Simulation summary

rhombohedral Al3B2P3N2 (R3m, #160) by HSE06 hybrid DFT -> computed band gap 0.0 eV
monoclinic Mg3Zn2O5 (C2/m, #12), (010) plane strained biaxially by +0.75% by MACE-MPA-0 (machine-learned potential) -> energy relative to the unstrained cell 1.123 meV/atom, mean in-plane stress, positive in tension 2.410 GPa
tetragonal Cd2HgZnSe4 (P-4m2, #115) by DFT (PBEsol) (remark: without LO-TO splitting) -> top optical phonon 203 cm⁻¹
trigonal Pb4Cd2Se5Te (P-3m1, #164), (0001) plane strained biaxially by -0.75% by PET-MAD-S 1.6 (machine-learned potential) -> energy relative to the unstrained cell 0.723 meV/atom, mean in-plane stress, positive in tension -0.539 GPa
Tl2SnPbS3 (Cm) by DFT (PBEsol) -> lowest optical phonon at the zone centre (negative if imaginary) 33.74 cm⁻¹
cubic indium(III) nitride by vdW-DF3-opt1 -> volume 16 Å³ per atom [observed: InN (P63mc): volume = 15.39 Å³/atom (diffraction)]
tetragonal CsRbLi2Te2 (P4mm, #99) by r2SCAN meta-GGA -> mean electronic relative permittivity 4.164, long-wavelength refractive index (mean over directions) 2.041, birefringence (extraordinary less ordinary index) -0.081
TlHBr (Immm) by DFT-LDA (remark: doubtful: it includes the strain energy of another functional's geometry) -> energy of formation -0.6 eV per atom
BaCdBiH (P3m1) by DFT (PBEsol) -> hole mass (harmonic mean over directions) 0.179 m_e, shear modulus (Hill average) 23.85 GPa, Young's modulus (Hill average) 58.93 GPa, elastic constant C11 89.35 GPa, elastic constant C12 29.06 GPa
NiAs-type RhBi (P63/mmc) by MACE-MPA-0 (machine-learned potential) -> lowest optical phonon at the zone centre (negative if imaginary) 87.28 cm⁻¹
tetragonal Ru4GeSi (P4/mmm, #123) by PET-OMat-S (machine-learned potential) -> volume 15 Å³ per atom
Cd2Ge2AsP2Sb (C2) by PET-OMat-S (machine-learned potential) -> bulk modulus 52 GPa
monoclinic RbAgZnS2 (C2/c, #15), in the unit cell of RbNaZnS2 by DFT (PBEsol) -> lowest optical phonon at the zone centre (negative if imaginary) 24.39 cm⁻¹
monoclinic SnMoS4 (Cm, #8) by RPA@r²SCAN -> energy of formation -0.5 eV per atom
rhombohedral In3AlBi4 (R3m, #160) by PET-OMAD-S (machine-learned potential) -> shear modulus (Hill average) 16.06 GPa, Young's modulus (Hill average) 41.96 GPa, elastic constant C11 60.07 GPa, elastic constant C12 24.82 GPa, elastic constant C13 22.42 GPa, elastic constant C33 65.40 GPa
tetragonal CaAg2SnSe4 (I-4, #82) by DFT (PBEsol) -> mean electron mass 0.10 electron masses